First-principles data

tetragonal CdHg<sub>2</sub>Zn<sub>2</sub>Te<sub>5</sub> (cadmium mercury zinc telluride) (space group #119) by PET-OMAD-S (machine-learned potential) -> volume 32 A^3/atom
tetragonal Sc<sub>4</sub>CSe<sub>3</sub> (space group #139) by PET-OMat-S (machine-learned potential) -> volume 19 A^3/atom
Ba2Mg2SiGe (space group Pmc21) by r²SCAN -> volume 28 A^3/atom
orthorhombic Fe-Co-Al compound Fe<sub>4</sub>Co<sub>5</sub>Al<sub>3</sub> (space group #44) by PBEsol -> volume 11 A^3/atom
trigonal diterbium trioxide (space group #164) by r²SCAN -> volume 14 A^3/atom; vs experiment: Tb2O3 (C2/m): volume 14.19 Å³/atom (diffraction)
orthorhombic Ca<sub>3</sub>FeN<sub>3</sub> (calcium iron nitride) (space group #63) by PBEsol -> volume 15 A^3/atom
monoclinic diantimony trisulfide (space group #11) by SevenNet-l3i5+D3(BJ) (machine-learned potential) -> volume 24 A^3/atom; vs experiment: Sb2S3 (Pnma): volume 24.25 Å³/atom (173 K, diffraction)
CoFe3Ni8 (space group Fmmm) by HSE06 -> volume 11 A^3/atom
Cu6AlAg (space group Cmmm) by EAM (force field) (remark: doubtful: it relaxed to a cell whose proportions differ from the given one's by over 8%) -> volume 13 A^3/atom
ZnLuAlSeTe3 (space group P1) by SevenNet-l3i5 (machine-learned potential) -> volume 33 A^3/atom
tetragonal Hf-Ti-Co-In compound HfTiCoIn (space group #99) by PET-OMat-S (machine-learned potential) -> volume 17 A^3/atom
ScZrTaO6 (space group P42nm) by SevenNet-l3i5 (machine-learned potential) -> volume 13 A^3/atom
monoclinic ZrTiNi<sub>4</sub>Si<sub>12</sub> (zirconium titanium nickel silicide) (space group #12) by SevenNet-l3i5 (machine-learned potential) (remark: doubtful: it relaxed to a cell whose proportions differ from the given one's by over 8%) -> volume 15 A^3/atom
tetragonal Rb<sub>2</sub>Hg<sub>2</sub>SnI<sub>4</sub> (rubidium mercury tin iodide) (space group #139) by MACE-MPA-0 (machine-learned potential) -> volume 43 A^3/atom
cubic BaPbAlBiO₆ (space group F4̄3m) by r²SCAN -> volume 13 A^3/atom
C54 titanium digermanide (space group #70) by PET-MAD-S 1.6 (machine-learned potential) -> volume 16 A^3/atom; vs experiment: volume 15.97 Å³/atom (diffraction)
monoclinic Ta-Nb-Mo-W compound Ta<sub>2</sub>Nb<sub>4</sub>MoW<sub>5</sub> (space group #8) by r²SCAN -> volume 17 A^3/atom
monoclinic Hg<sub>2</sub>Zn<sub>4</sub>SSe<sub>5</sub> (space group #8) by HSE06 -> volume 25 A^3/atom
cubic cerium disulfide (space group #225) by PBEsol -> volume 23 A^3/atom; vs experiment: CeS2 (Pnma): volume 22.42 Å³/atom (diffraction)
TiS (space group I41md) by r²SCAN -> volume 15 A^3/atom; vs experiment: TiS (R-3m): volume 14.86 Å³/atom (diffraction)
monoclinic Ti-Pd-Au compound TiPd<sub>2</sub>Au<sub>4</sub> (space group #12) by PBEsol -> volume 16 A^3/atom
tetragonal TaRu<sub>5</sub>Si<sub>4</sub> (tantalum ruthenium silicide) (space group #123) by r²SCAN -> volume 13 A^3/atom
CdHgGeSe4 (space group I-4) by HSE06 -> volume 27 A^3/atom
tetragonal Mg<sub>2</sub>Pt<sub>5</sub>AsP (space group #99) by r²SCAN -> volume 16 A^3/atom
tetragonal LiAgAl<sub>2</sub>S<sub>4</sub> (lithium silver aluminum sulfide) (space group #82) by PBEsol -> volume 20 A^3/atom
hexagonal AgLaCdF<sub>6</sub> (silver lanthanum cadmium fluoride) (space group #174) by r²SCAN -> volume 14 A^3/atom
LaYbS3 (space group Cmcm) by SOGGA -> volume 23 A^3/atom; vs experiment: volume 23.58 Å³/atom (diffraction)
TiSnSe4 (space group P2/c) by r²SCAN+D3(BJ) -> volume 24 A^3/atom
P8Se11S (space group P1) by r²SCAN+D3(BJ) -> volume 25 A^3/atom
monoclinic strontium tellurate (space group #13) by r²SCAN -> volume 15 A^3/atom; vs experiment: SrTeO4 (Pbcn): volume 15.40 Å³/atom (295 K, diffraction)
rhombohedral Ba-Rh-Ni compound Ba<sub>2</sub>RhNi (space group #160) by r²SCAN+rVV10 -> volume 33 A^3/atom
cubic Cr-Fe-Al-Ga compound Cr<sub>4</sub>Fe<sub>8</sub>AlGa<sub>3</sub> (space group #215) by r²SCAN -> volume 13 A^3/atom